HT-lithium cobalt dioxide; WC; atomic volume: 7.9 A^3/atom [observed: volume = 8.06 Å³/atom (diffraction)]
Mg$_2$ZnCd$_3$SSe$_5$ [P3m1, trigonal]; RPBE; enthalpy of formation: -0.84 eV per atom
MgCd4O5 [I-4m2]; DFT (PBE) (remark: doubtful: the gap is so narrow that the bands may be crossed or inverted); calculated E$_g$ (direct): 0.113 eV
BaSrNI [R3m, rhombohedral]; GLLB-SC (remark: doubtful); direction-averaged hole mass m$_h$ (harmonic mean): 8.823 mₑ
InLi$_7$O$_4$ [Pmmm, orthorhombic]; DFT (PBE); DOS near E$_F$ (about ±0.4 eV): 0.227 states/eV per atom
ordered ZnSe$_{0.875}$Te$_{0.125}$ [R3m, rhombohedral], +1.5% strain applied along the [0001] axis; PET-OMat-S (machine-learned potential); strain energy per atom: 1.553 meV atom⁻¹; uniaxial stress σ (positive in tension): 1.348 GPa
dititanium nitride [R$\bar{3}$m, rhombohedral]; DFT (PBEsol); unit-cell edge length a: 2.990 Å; lattice constant c: 14.16 Å; D$_{calc}$: 4.986 g/cm³; mean nearest-neighbor separation: 2.056 Å [observed: Ti2N (P42/mnm): density = 4.91 g/cm³ (X-ray density)]
ZrSnS$_4$ [P2/m, monoclinic], +2% strain applied along the [001] axis; HSE06 hybrid DFT; calculated bandgap energy: 0.34 eV
AlPN$_2$ [Pmma, orthorhombic]; r2SCAN meta-GGA; DOS near E$_F$ (about ±0.2 eV): 0.229 states/eV per atom
Ga$_5$AlP$_3$As$_3$ [Pmm2, orthorhombic], +1% strain applied along the [001] axis; DFT (PBE); direction-averaged hole mass m$_h$ (harmonic mean): 0.172 mₑ
orthorhombic ruthenium diboride, -1% strain applied along the [001] axis; r2SCAN meta-GGA; DOS near E$_F$ (about ±0.2 eV): 0.192 states/eV per atom; strain energy per atom: 1.858 meV atom⁻¹; uniaxial stress σ (positive in tension): -6.838 GPa
ordered PbS$_{0.75}$Te$_{0.25}$ [P1, triclinic]; DFT-LDA (remark: doubtful: it includes the strain energy of another functional's geometry); relative energy E$_{rel}$ (reference: C2/m ordering): -0.067 meV atom⁻¹
Ba$_2$SnTiO$_6$ [P4/mmm, tetragonal]; r2SCAN meta-GGA; atomic volume: 13.5 A^3/atom
open-framework Si (Si24) [Cmcm], at 2 GPa; DFT (PBE); conduction-band effective mass: 0.28 mₑ [observed: Si (phase not stated) at ambient pressure: electron mass = 0.19 m_e (light electrons (smaller of two masses))]
In$_5$AlN$_6$ [P$\bar{4}$m2, tetragonal], biaxially strained by +2.25% in the (001) plane, cell otherwise fixed; GFN1-xTB (tight binding); strain energy per atom: 9.024 meV atom⁻¹; mean in-plane stress (negative in compression): 3.714 GPa
Hf4Si3Ge [P2/m]; DFT (PBEsol); enthalpy of formation: -0.54 eV per atom
KVOF$_3$ [C2/m, monoclinic]; r2SCAN meta-GGA; net spin moment: 0.00 μB per atom
TiAgGa$_2$ [P4/mmm, tetragonal]; DFT (PBEsol); atomic volume: 15.6 A^3/atom
Cs$_2$BaPbI$_6$ [P4/mmm, tetragonal]; PBE+D3; calculated E$_g$ (direct): 1.760 eV
Li$_{16}$Ta$_2$As$_8$O [R$\bar{3}$, rhombohedral]; DFT (PBEsol); atomic volume: 17.1 A^3/atom
monoclinic caustic soda, (010) in-plane biaxial strain of +2.25%; DFT (PBE); conduction-band effective mass: 0.48 mₑ
Cs$_3$ClBr$_2$ [P$\bar{6}$m2, hexagonal]; PBEsol+D3(BJ) (remark: without LO-TO splitting); highest optical phonon frequency at Γ: 140 cm⁻¹
Ag2CoSnO4 [C2/m], no spin; DFT-LDA; DOS near E$_F$ (about ±0.4 eV): 0.324 states/eV per atom
K$_2$TaBiO$_6$ [Amm2, orthorhombic]; DFT-LDA (remark: doubtful: it includes the strain energy of another functional's geometry); enthalpy of formation: -2.18 eV per atom
GdNi$_2$Ge$_2$ [I4/mmm, tetragonal]; PET-OMat-S (machine-learned potential); enthalpy of formation: -0.69 eV per atom
SnBrI, sheet; r2SCAN meta-GGA; lowest optical phonon frequency at Γ (imaginary shown as negative): 51.43 cm⁻¹
LiYAgP2 [Pmmm], -2% uniaxial strain along [010]; vdW-DF-cx; calculated bandgap energy: 0.00 eV
SrAg$_4$PbO$_4$ [C2, monoclinic]; DFT (PBEsol); atomic volume: 17.0 A^3/atom
15R-carborundum; optB88-vdW; conduction-band effective mass: 0.36 mₑ [observed: electron mass = 1 m_e (15R)]
A15 trimolybdenum silicide [Pm$\bar{3}$n, cubic]; SCAN; DOS near E$_F$ (about ±0.2 eV): 0.435 states/eV per atom
Li2HCl [P4/mbm]; WC; conduction-band effective mass: 0.46 mₑ
MoCoAl$_{10}$ [R$\bar{3}$, rhombohedral], (0001) in-plane biaxial strain of +1.6%; DFT-LDA; DOS near E$_F$ (about ±0.4 eV): 0.473 states/eV per atom; strain energy per atom: 4.117 meV atom⁻¹; mean in-plane stress (negative in compression): 2.828 GPa